In₂Zn (Fm3̄m, no. 225) by PBE → bulk modulus 44 GPa
alpha-magnesium by LDA → bulk modulus 40 GPa [measured: bulk modulus 35.4 GPa (isothermal)]
InN₄ScY₂ (P4mm, no. 99) by PET-OMAD-S (machine-learned potential) → bulk modulus 169 GPa
zinc-blende aluminum phosphide (F4̄3m, no. 216) by PBEsol → bulk modulus 87 GPa [measured: bulk modulus 95 GPa]
aluminum antimonide (F4̄3m, no. 216), external pressure of 2 GPa by PET-OMAD-S (machine-learned potential) → bulk modulus 61 GPa [measured: AlSb (F-43m) at ambient pressure: bulk modulus 56 GPa]
AlB2-type yttrium diboride by PBEsol → bulk modulus 173 GPa
AgAl (P6₃/mmc, no. 194) by PBEsol → bulk modulus 105 GPa
Al₃InP₄ (R3m, no. 160) by PBEsol → bulk modulus 81 GPa
Na (Im-3m) by PBEsol → bulk modulus 8 GPa [measured: bulk modulus 6.8 GPa (isothermal)]
C₃Hf₂Ta (P3̄m1, no. 164) by PET-OMAD-S (machine-learned potential) → bulk modulus 255 GPa
NbP₄Ta₃ (C2, no. 5) by PET-OMAD-S (machine-learned potential) → bulk modulus 196 GPa
zinc-blende gallium arsenide (F4̄3m, no. 216) by PET-OMAD-S (machine-learned potential) → bulk modulus 64 GPa [measured: bulk modulus 74.8 GPa]
H₃INa₄ (Pm3̄m, no. 221) by PBE → bulk modulus 18 GPa
HgTe₂Zn (P3m1, no. 156) by PBEsol → bulk modulus 44 GPa
C₂HfMoV (R3m, no. 160) by PBEsol → bulk modulus 240 GPa
C11b CuHf₂ by PET-OMAD-S (machine-learned potential) → bulk modulus 113 GPa
Ga4As3N (P-43m) by PBEsol → bulk modulus 84 GPa
Mg2AgPdSb2 (P-4m2) by PET-OMAD-S (machine-learned potential) → bulk modulus 69 GPa
MgSeTe₂Zn₂ (I4̄m2, no. 119) by PBEsol → bulk modulus 49 GPa
wurtzite aluminum nitride by PBEsol → bulk modulus 202 GPa [measured: bulk modulus 210 GPa (wurtzite, derived from measured elastic constants)]
AlBaSi (P6̄m2, no. 187), lattice parameters set to BaAlGe values by PBEsol → bulk modulus 47 GPa
AgLaSb₂ (P4/nmm, no. 129), external pressure of 4 GPa by PBEsol → bulk modulus 88 GPa [measured: AgLaSb2 (P4/nmm) at ambient pressure: bulk modulus 74 GPa (powder, synchrotron XRD in a diamond anvil cell)]
MgO₂Zn (P4/mmm, no. 123) by PET-OMAD-S (machine-learned potential) → bulk modulus 176 GPa
Cd₃Te₄Zn (P4̄3m, no. 215) by PET-OMAD-S (machine-learned potential) → bulk modulus 42 GPa